First-principles data

With DFT (PBE), we obtain for ScInGe (F-43m) a lowest optical phonon at the zone centre (negative if imaginary) of 95.87 cm⁻¹.
With DFT (PBEsol), we obtain for AlTaO4 (P1) (Cm order with 62% unlike pairs) a volume of 12.4 Å³/atom. Experimentally, AlTaO4 (C2/m) has a volume of 11.73 Å³/atom (diffraction).
With DFT (PBE), we obtain for Ba2Bi2O5 (P21/c, #14) (under biaxial strain of +1.2% in the (001) plane) (remark: doubtful) a hole mass (harmonic mean over directions) of 1.287 m_e.
With HSE06@PBE, we obtain for cubic perovskite strontium zirconium oxide (under an applied pressure of 7.5 GPa) a calculated smallest direct gap of 5.593 eV.
Calculations on K2Te (dipotassium telluride) (Fm-3m, #225) (under an applied pressure of 3 GPa) with DFT (r2SCAN) yield a calculated smallest direct gap of 3.075 eV.
Calculations on In6PN5 (P31m, #157) with PET-OMAD-S (machine-learned potential) yield a formation energy of 0.01 eV/atom.
Calculations on Pt5InSi (P4/mmm, #123) with DFT (PBE) yield a volume of 16.3 Å³/atom.
With revPBE, we obtain for Zn4Ta2O9 (P-3c1, #165) (under biaxial strain of +3% in the (10-10) plane) a calculated band gap of 3.45 eV.
With MACE-MPA-0 (machine-learned potential), we obtain for Ru2CSi (P21, #4) a bulk modulus of 150 GPa.
With DFT (LDA), we obtain for HfWO5 (Pmn21) (+1% biaxial strain in the (010) plane, other dimensions held) an energy relative to the unstrained cell of 3.676 meV/atom and a mean in-plane stress, positive in tension of 4.559 GPa.
With MACE-MPA-0 (machine-learned potential), we obtain for double perovskite Ba2FeWO6 (Fm-3m, #225) a volume of 14.4 Å³/atom. Experiment gives Ba2FeWO6 (Fm-3m) a volume of 13.46 Å³/atom (diffraction).
Calculations on Ba2SnPbO6 (P4/mmm, #123) with MACE-MPA-0 (machine-learned potential) yield a bulk modulus of 113 GPa.
Calculations on Mg3Sn5O8 (P4mm) with PBE+D3(BJ) yield a formation energy of -1.68 eV/atom.
Calculations on Mn6SnGeC2 (P4/mmm, #123) with DFT (PBEsol) yield a density of states within about 0.2 eV of the Fermi level of 0.725 states/eV per atom, a spin polarisation near the Fermi level of -39.46 % and a largest spin moment on one atom of 1.066 μB.
Calculations on Tl2ZnI4 (P21, #4) with HSE06@PBE yield a calculated band gap of 3.70 eV.
With DFT (LDA), we obtain for K5SeCl3 (P-62m, #189) a volume of 40.3 Å³/atom.
Calculations on WHfSSe3 (P3m1) (on the lattice of WMoSSe3) with r²SCAN+D3(BJ) yield a calculated band gap of 0.00 eV.
Calculations on a freestanding sheet of ordered InTe0.5Se0.5 (+2% in-plane biaxial strain) with DFT (r2SCAN) yield a hole mass (harmonic mean over directions) of 0.650 m_e, an energy relative to the unstrained cell of 4.320 meV/atom and a mean in-plane stress, positive in tension of 0.607 N/m.
Calculations on a freestanding sheet of C (carbon) (in-plane uniaxial ε = +2%, ⊥ shortest lattice translation) with DFT (PBEsol) yield a height between the outermost atoms of 0.000 Å.
Calculations on FeCoB (Fmmm) with revPBE yield a net magnetic moment of 1.01 μB/atom.
Calculations on Ba2LaSbO6 (R-3) (+2% biaxial strain in the (0001) plane, other dimensions held) with PET-OMat-S (machine-learned potential) yield an energy relative to the unstrained cell of 10.67 meV/atom and a mean in-plane stress, positive in tension of 4.905 GPa.
With DFT (PBEsol), we obtain for PdAuSn8 (C222, #21) (remark: without LO-TO splitting) a highest zone-center phonon frequency of 160 cm-1.
With PET-OMat-S (machine-learned potential), we obtain for SrAsFeSnO6 (R3, #146) an elastic constant C44 of 37.21 GPa.
Calculations on ordered Sc0.5In0.5N (I41/amd, #141) with DFT (LDA) (remark: doubtful: it includes the strain energy of another functional's geometry) yield a formation energy of -1.15 eV/atom.